DFT results

Formula & Space group & Case & observed & Method & Remark & Result \\
\hline
tetragonal Pt3V2 & I4/mmm, no. 139 & - & - & MACE-MPA-0 (machine-learned potential) & without LO-TO splitting & highest zone-center phonon frequency 266 cm-1 \\
orthorhombic Sn4SrSe5 & Immm, no. 71 & under uniaxial strain of -3% in the [010] direction, other dimensions fixed & - & DFT (PBEsol) & without LO-TO splitting & highest zone-center phonon frequency 217 cm-1 \\
CsKMg2As2 & P4mm & on the lattice of CsKMg2P2 & - & ωB97X & - & calculated band gap 5.96 eV \\
cubic AlPdLi2 & F-43m, no. 216 & - & volume = 13.72 Å³/atom (diffraction) & DFT (PBEsol) & - & volume 13.7 Å³/atom \\
TiMo3 & Fm-3m & - & - & DFT (PBEsol) & - & elastic constant C44 63.22 GPa; Poisson's ratio (Hill average) 0.347; longitudinal speed of sound in a polycrystal 6.150 km/s; transverse speed of sound in a polycrystal 2.978 km/s; elastic Debye temperature 402.1 K \\
monoclinic ordered Rb0.5K0.5O3 & C2/m, no. 12 & - & - & MACE-MPA-0 (machine-learned potential) & doubtful: it relaxed to a cell whose proportions differ from the given one's by over 8% & lowest optical phonon at the zone centre (negative if imaginary) -46.28 cm⁻¹ \\
rhombohedral Sc2O3 & R-3, no. 148 & - & Sc2O3 (Ia-3): volume = 11.96 Å³/atom (diffraction) & r2SCAN meta-GGA & - & volume 12.3 Å³/atom \\
cubic SnNiGe & F-43m, no. 216 & - & - & optB88-vdW & - & elastic constant C44 17.52 GPa; Poisson's ratio (Hill average) 0.380; longitudinal speed of sound in a polycrystal 4.034 km/s; transverse speed of sound in a polycrystal 1.775 km/s; elastic Debye temperature 225.3 K \\